Calculated properties

| crystal | space group | theory | remark | result | measured |
|---|---|---|---|---|---|
| O$_5$STi | C2/c, #15 | DFT (r2SCAN) | - | pressure derivative of the band gap 19.6 meV/GPa; calculated bandgap volume deformation potential α$_V$ -1.18 eV; calculated change in the smallest direct energy gap per unit volumetric strain -1.36 eV; modulus of hydrostatic compression 60.3 GPa | - |
| As$_2$Ca$_4$S | I$\bar{4}$2d, #122 | DFT (r2SCAN) | - | pressure derivative of the band gap -10.6 meV/GPa; calculated bandgap volume deformation potential α$_V$ 0.50 eV; calculated change in the smallest direct energy gap per unit volumetric strain 0.50 eV; modulus of hydrostatic compression 47.2 GPa | - |
| CaCu$_3$Ge$_4$O$_{12}$ | Im$\bar{3}$, #204 | DFT (r2SCAN) | - | pressure derivative of the band gap 6.1 meV/GPa; calculated bandgap volume deformation potential α$_V$ -1.43 eV; calculated change in the smallest direct energy gap per unit volumetric strain -2.64 eV; log-log slope of magnetic moment versus volume 0.03; modulus of hydrostatic compression 235 GPa | - |
| C5H12N8O8 | I-4 | r2SCAN+rVV10 | - | pressure derivative of the band gap -68.8 meV/GPa; calculated bandgap volume deformation potential α$_V$ 1.36 eV; calculated change in the smallest direct energy gap per unit volumetric strain 1.04 eV; modulus of hydrostatic compression 19.8 GPa | - |
| BaGe$_2$O$_7$Ti | C2, #5 | DFT (r2SCAN) | - | pressure derivative of the band gap 33.8 meV/GPa; calculated bandgap volume deformation potential α$_V$ -3.33 eV; modulus of hydrostatic compression 98.5 GPa | - |
| LiNbO3-type NiO$_3$Pb | - | r2SCAN+U | - | pressure derivative of the band gap -3.5 meV/GPa; calculated bandgap volume deformation potential α$_V$ 0.51 eV; calculated change in the smallest direct energy gap per unit volumetric strain 0.08 eV; log-log slope of magnetic moment versus volume 0.10; modulus of hydrostatic compression 147 GPa | - |
| O$_3$RbV | Pbcm, #57 | DFT (r2SCAN) | - | pressure derivative of the band gap 13.8 meV/GPa; calculated bandgap volume deformation potential α$_V$ -0.39 eV; calculated change in the smallest direct energy gap per unit volumetric strain -0.43 eV; modulus of hydrostatic compression 28.2 GPa | bulk modulus = 42.9 GPa (single crystal, linear P-V fit, diamond-anvil single-crystal XRD) |
| rock-salt KCl | Fm-3m | r2SCAN+rVV10 | - | pressure derivative of the band gap 175 meV/GPa; calculated bandgap volume deformation potential α$_V$ -3.68 eV; calculated change in the smallest direct energy gap per unit volumetric strain -3.68 eV; modulus of hydrostatic compression 21.0 GPa | bulk modulus = 17.5 GPa (rocksalt, 298 K, isothermal, from compiled compressibilities) |
| Fe$_2$MgO$_6$Sn | R3, #146 | r2SCAN+U | - | pressure derivative of the band gap 3.6 meV/GPa; calculated bandgap volume deformation potential α$_V$ -0.67 eV; calculated change in the smallest direct energy gap per unit volumetric strain -0.28 eV; log-log slope of magnetic moment versus volume 0.10; modulus of hydrostatic compression 187 GPa | - |
| CaCoO$_8$P$_2$Sr | P$\bar{1}$, #2 | r2SCAN+U | - | pressure derivative of the band gap -9.8 meV/GPa; calculated bandgap volume deformation potential α$_V$ 0.80 eV; calculated change in the smallest direct energy gap per unit volumetric strain 0.84 eV; log-log slope of magnetic moment versus volume 0.00; modulus of hydrostatic compression 81.9 GPa | - |
| MoO$_8$P$_2$ | P2$_1$2$_1$2, #18 | r2SCAN+rVV10 | - | pressure derivative of the band gap 9.2 meV/GPa; calculated bandgap volume deformation potential α$_V$ -0.43 eV; calculated change in the smallest direct energy gap per unit volumetric strain -1.00 eV; modulus of hydrostatic compression 46.9 GPa | - |
| MgP$_2$ | Pna2$_1$, #33 | DFT (r2SCAN) | - | pressure derivative of the band gap -17.9 meV/GPa; calculated bandgap volume deformation potential α$_V$ 1.05 eV; calculated change in the smallest direct energy gap per unit volumetric strain 0.87 eV; modulus of hydrostatic compression 58.6 GPa | - |
| Ba2BiAlSe5 | Cmc21 | r2SCAN+rVV10 | - | pressure derivative of the band gap -18.8 meV/GPa; calculated bandgap volume deformation potential α$_V$ 0.77 eV; calculated change in the smallest direct energy gap per unit volumetric strain -0.14 eV; modulus of hydrostatic compression 40.6 GPa | - |
| TiW(PO4)3 | R3c | r2SCAN+U | - | pressure derivative of the band gap 26.7 meV/GPa; calculated bandgap volume deformation potential α$_V$ -1.69 eV; calculated change in the smallest direct energy gap per unit volumetric strain -1.70 eV; log-log slope of magnetic moment versus volume -0.01; modulus of hydrostatic compression 63.4 GPa | - |
| AsP$_2$Sr$_3$ | P$\bar{6}$2m, #189 | r2SCAN+rVV10 | - | pressure derivative of the band gap 12.5 meV/GPa; calculated bandgap volume deformation potential α$_V$ -0.59 eV; calculated change in the smallest direct energy gap per unit volumetric strain -1.10 eV; modulus of hydrostatic compression 47.5 GPa | - |
| BFe$_3$O$_5$ | Pbam, #55 | r2SCAN+U | - | pressure derivative of the band gap -6.3 meV/GPa; calculated bandgap volume deformation potential α$_V$ 1.07 eV; calculated change in the smallest direct energy gap per unit volumetric strain 1.07 eV; log-log slope of magnetic moment versus volume 0.09; modulus of hydrostatic compression 170 GPa | - |
| Nd$_4$O$_4$Se$_3$ | Amm2, #38 | DFT (r2SCAN) | 4f levels left out | pressure derivative of the band gap 14.0 meV/GPa; calculated bandgap volume deformation potential α$_V$ -1.22 eV; calculated change in the smallest direct energy gap per unit volumetric strain -1.22 eV; modulus of hydrostatic compression 87.2 GPa | - |
| Ba2BiTaO6 | R-3 | DFT (r2SCAN) | - | pressure derivative of the band gap -21.6 meV/GPa; calculated bandgap volume deformation potential α$_V$ 2.94 eV; calculated change in the smallest direct energy gap per unit volumetric strain 2.95 eV; modulus of hydrostatic compression 136 GPa | - |
| BiCa$_2$O$_6$Rb$_3$ | C2/m, #12 | DFT (r2SCAN) | - | pressure derivative of the band gap 55.8 meV/GPa; calculated bandgap volume deformation potential α$_V$ -4.11 eV; calculated change in the smallest direct energy gap per unit volumetric strain -3.65 eV; modulus of hydrostatic compression 73.6 GPa | - |
| MnMoNbO$_6$ | P4$_2$nm, #102 | r2SCAN+U | - | pressure derivative of the band gap -37.8 meV/GPa; calculated bandgap volume deformation potential α$_V$ 6.83 eV; calculated change in the smallest direct energy gap per unit volumetric strain 6.60 eV; log-log slope of magnetic moment versus volume 0.16; modulus of hydrostatic compression 181 GPa | - |
| Sc2OSe2 | C2/m | DFT (r2SCAN) | - | pressure derivative of the band gap -43.9 meV/GPa; calculated bandgap volume deformation potential α$_V$ 2.85 eV; calculated change in the smallest direct energy gap per unit volumetric strain 1.55 eV; modulus of hydrostatic compression 64.9 GPa | - |
| CsLiBaP2O7 | P21/c | DFT (r2SCAN) | - | pressure derivative of the band gap 109 meV/GPa; calculated bandgap volume deformation potential α$_V$ -4.00 eV; calculated change in the smallest direct energy gap per unit volumetric strain -4.00 eV; modulus of hydrostatic compression 36.6 GPa | - |
| Ca5TeSe4 | I4/m | r2SCAN+rVV10 | - | pressure derivative of the band gap -50.4 meV/GPa; calculated bandgap volume deformation potential α$_V$ 2.55 eV; calculated change in the smallest direct energy gap per unit volumetric strain 1.76 eV; modulus of hydrostatic compression 50.6 GPa | - |
| As$_2$CaF$_{12}$ | P$\bar{4}$m2, #115 | r2SCAN+rVV10 | - | pressure derivative of the band gap -34.3 meV/GPa; calculated bandgap volume deformation potential α$_V$ 0.64 eV; calculated change in the smallest direct energy gap per unit volumetric strain 0.75 eV; modulus of hydrostatic compression 18.5 GPa | - |
| InSb$_9$Sr$_{11}$ | Iba2, #45 | r2SCAN+rVV10 | - | pressure derivative of the band gap -26.9 meV/GPa; calculated bandgap volume deformation potential α$_V$ 0.94 eV; modulus of hydrostatic compression 35.1 GPa | - |
| CoO$_{24}$P$_6$V$_3$ | P1, #1 | r2SCAN+U | - | pressure derivative of the band gap 12.5 meV/GPa; calculated bandgap volume deformation potential α$_V$ -0.78 eV; calculated change in the smallest direct energy gap per unit volumetric strain -0.57 eV; log-log slope of magnetic moment versus volume 0.06; modulus of hydrostatic compression 62.0 GPa | - |
| ZnVO3 | Pnma | r2SCAN+U | - | pressure derivative of the band gap -15.7 meV/GPa; calculated bandgap volume deformation potential α$_V$ 3.30 eV; calculated change in the smallest direct energy gap per unit volumetric strain 3.12 eV; log-log slope of magnetic moment versus volume 0.68; modulus of hydrostatic compression 210 GPa | - |
| marcasite-type RuTe2 | Pnnm | DFT (r2SCAN) | - | pressure derivative of the band gap 9.5 meV/GPa; calculated bandgap volume deformation potential α$_V$ -1.09 eV; calculated change in the smallest direct energy gap per unit volumetric strain -1.80 eV; modulus of hydrostatic compression 115 GPa | - |
| FO$_3$Ti$_2$ | Pnnm, #58 | r2SCAN+U | - | pressure derivative of the band gap -10.8 meV/GPa; calculated bandgap volume deformation potential α$_V$ 2.34 eV; calculated change in the smallest direct energy gap per unit volumetric strain 1.38 eV; log-log slope of magnetic moment versus volume 1.60; modulus of hydrostatic compression 216 GPa | - |
| Pt$_3$Rb$_2$S$_4$ | Fmmm, #69 | r2SCAN+rVV10 | - | pressure derivative of the band gap -46.1 meV/GPa; calculated bandgap volume deformation potential α$_V$ 1.30 eV; calculated change in the smallest direct energy gap per unit volumetric strain 1.44 eV; modulus of hydrostatic compression 28.1 GPa | - |
| CaCoO$_6$Si$_2$ pyroxene | - | r2SCAN+U | - | pressure derivative of the band gap -9.8 meV/GPa; calculated bandgap volume deformation potential α$_V$ 1.12 eV; calculated change in the smallest direct energy gap per unit volumetric strain 1.17 eV; log-log slope of magnetic moment versus volume 0.01; modulus of hydrostatic compression 114 GPa | - |
| GaAl(PO4)2 | C2 | DFT (r2SCAN) | - | pressure derivative of the band gap 59.4 meV/GPa; calculated bandgap volume deformation potential α$_V$ -0.91 eV; calculated change in the smallest direct energy gap per unit volumetric strain -0.91 eV; modulus of hydrostatic compression 15.3 GPa | Al0.5Ga0.5PO4 (alloy, C2221): bulk modulus = 19 GPa (synchrotron X-ray diffraction in a diamond anvil cell) |